Calculated properties

LDA run on InSrO₆I [P312] finished: directional harmonic mean hole mass ⟨1/m_h*⟩⁻¹ = 4.508 m_e
optPBE-vdW run on ZnPdBaSi [R3m] finished: average volume per atom = 24.1 A^3/atom
HSE06 run on ordered Cd₀.₅Hg₀.₅S₀.₂₅Se₀.₇₅ [Pm] finished: electron effective mass = 0.07 m_e
HSE06 run on orthorhombic calcium titanate finished: computed electronic band gap = 3.95 eV [measured: band gap = 3.4 eV]
r²SCAN+SOC run on Mg4Pt3AuGa2 [C2], +1% biaxial strain in the (001) plane finished: DOS near E_F (about ±0.2 eV) = 0.291 states/eV per atom, total energy per atom referenced to zero strain = 2.054 meV atom⁻¹, average in-plane stress (tensile positive) = 1.771 GPa
SevenNet-l3i5 (machine-learned potential) run on Zn₄PtIr₂ [Cmmm] finished: min. optical phonon freq. at Γ (imag. as negative) = 70.44 1/cm
PBEsol+DMFT run on HgMn₃Te₄ [P1], uniaxial ε_[010] = +3%, ε_⊥ = 0 finished: largest persistent d-electron local moment in the paramagnet = 4.824 μB, max. d-shell μ_inst = 4.842 μB
PBEsol run on AgAuAl2O4 [P-6m2] finished: directional harmonic mean hole mass ⟨1/m_h*⟩⁻¹ = 0.434 m_e, Voigt–Reuss–Hill shear modulus = 69.31 GPa, VRH-averaged elastic modulus E = 184.5 GPa, C11 = 309.9 GPa, C12 = 93.13 GPa
TASK run on LiNaCl2 [I-42d] finished: electron effective mass = 0.55 m_e
HSE06 run on RuZr₂Ta₂ [I4/mmm] (remark: doubtful: it includes the strain energy of another functional's geometry) finished: ΔE_f = -0.17 eV/atom
r²SCAN+rVV10 run on PdYP [P6₃/mmc] finished: DOS near E_F (about ±0.2 eV) = 0.331 states/eV per atom
LDA run on NbAg2Cu [P4/mmm] (remark: doubtful: a missing or small moment may come from starting with too little spin, or none) finished: net magnetization = 0.00 μB/atom
r2SCAN run on Ga₃Rh₆Zr₂Hf [Immm], external pressure of 5 GPa finished: average volume per atom = 15.1 A^3/atom
optPBE-vdW run on Mg₄RbPAs₂ [P4/mmm], at the lattice parameters of CsMg₄PAs₂ finished: computed electronic band gap = 1.46 eV
rSCAN run on LaPdP [F-43m] finished: average volume per atom = 23.0 A^3/atom
r²SCAN+D3(BJ) run on RbAlTe2 [C2/c] finished: directional harmonic mean hole mass ⟨1/m_h*⟩⁻¹ = 0.722 m_e
r²SCAN+D3(BJ) run on HfH₂S₂ [C2/m] (remark: doubtful: the cell may not be fully relaxed) finished: highest Γ-point phonon frequency of the simulation cell = 4356 1/cm
PBEsol run on ordered Rb₀.₅Cs₀.₅AgAuP [C2] finished: average volume per atom = 31.2 A^3/atom
HSE06 run on LiO [P42/mnm], +1.6% uniaxial strain along [100], other dimensions held finished: computed direct band gap = 5.922 eV, total energy per atom referenced to zero strain = 0.458 meV atom⁻¹, uniaxial stress (+ tensile, − compressive) = 0.951 GPa [measured: unstrained LiO (P63/mmc): optical gap = 3.0 eV (powder, 295 K, UV/Vis diffuse reflectance)]
PET-OMat-S (machine-learned potential) run on Ga₃P₂As [I-4m2], (001) plane strained biaxially by -2% finished: min. optical phonon freq. at Γ (imag. as negative) = 76.61 1/cm
PBEsol+D3(BJ) run on Al₄BNP₄ [R3m] (remark: doubtful: it includes the strain energy of another functional's geometry) finished: ΔE_f = -0.40 eV/atom
HSE06 run on IrAg7 [Fm-3m], +1.5% biaxial strain in the (001) plane finished: min. optical phonon freq. at Γ (imag. as negative) = 66.71 1/cm
TASK run on ordered FrNaTe₀.₂₅Se₀.₇₅ [I4mm] finished: electron effective mass = 0.28 m_e
AM05+SOC run on GaCr₃ [Fm-3m] finished: computed electronic band gap = 0.00 eV
HSE06 run on RhCaSi₅ [P4/mmm] finished: computed electronic band gap = 0.00 eV
PBEsol+DMFT run on CsNiH [Cmcm] finished: largest persistent d-electron local moment in the paramagnet = 0.092 μB, max. d-shell μ_inst = 0.858 μB, mass enhancement m*/m = 1.380
LDA run on ordered In₀.₂Ga₀.₈P₀.₄Sb₀.₆ [R3m] (remark: doubtful: it includes the strain energy of another functional's geometry) finished: ΔE_f = -0.15 eV/atom
HSE06 run on Zn₅CdMgSe₇ [R3m] finished: computed electronic band gap = 2.11 eV
r2SCAN run on AlBP₂ [R3m], external pressure of 1.5 GPa finished: lattice parameter a = 3.508 Å, cell parameter along the c axis = 17.77 Å, density = 2.624 g/cc, mean nearest-neighbour (NN) spacing = 2.075 Å, shortest B–neighbor distance in the first coordination shell = 1.966 Å, largest B–ligand distance in the first coordination shell = 2.116 Å
HSE06 run on Cu₂PtTi [P4/mmm] (remark: doubtful: a missing or small moment may come from starting with too little spin, or none) finished: ΔE_f = -0.29 eV/atom
WC run on WRu3 [P63/mmc] finished: DOS near E_F (about ±0.2 eV) = 1.053 states/eV per atom
HSE06 run on In2MnZnF6 [Fm-3m] (remark: without LO-TO splitting) finished: highest Γ-point phonon frequency = 464 1/cm